Task: estimate the r2SCAN result for BaSrOSe (space group P4/nmm).
Answer: atomic volume 27.1 Å³/atom

Task: estimate the PBE result for TaNb2SiB (space group Cmcm).
Answer: atomic volume 14.9 Å³/atom

Q: What does r2SCAN give for NaY2CuSe4 (space group R3m)?
A: The atomic volume is 24.3 Å³/atom.

Q: What does HSE06 give for Co2UO6 (space group P-31m)?
A: The atomic volume is 10.2 Å³/atom.

Task: estimate the r2SCAN+U result for CoMnFe2O6 (space group R3).
Answer: atomic volume 9.9 Å³/atom

Q: What does r2SCAN+U give for KCrBr2F2 (space group P2/c)?
A: The atomic volume is 24.0 Å³/atom.

In experiments on CsMnCl3 (R-3m), the volume is 27.94 Å³/atom (diffraction).
Task: estimate the PBE result for CsMnCl3 (space group R-3m).
Answer: atomic volume 28.9 Å³/atom

When Ca2CrN3 (P-1) is measured, the volume is 13.78 Å³/atom (173 K, diffraction).
Q: What does PBE give for Ca2CrN3 (space group P-1)?
A: The atomic volume is 13.8 Å³/atom.

Task: estimate the PBE result for CsAlS2 (space group I-42d).
Answer: atomic volume 29.2 Å³/atom

Task: estimate the r2SCAN+rVV10 result for CaHfO3 (space group Cmcm).
Answer: atomic volume 12.3 Å³/atom

Q: What does r2SCAN give for Cs2Pb3S4 (space group R3)?
A: The atomic volume is 40.5 Å³/atom.

Task: estimate the PBEsol result for Cs2LiAlF6 (space group R-3m).
Answer: atomic volume 15.2 Å³/atom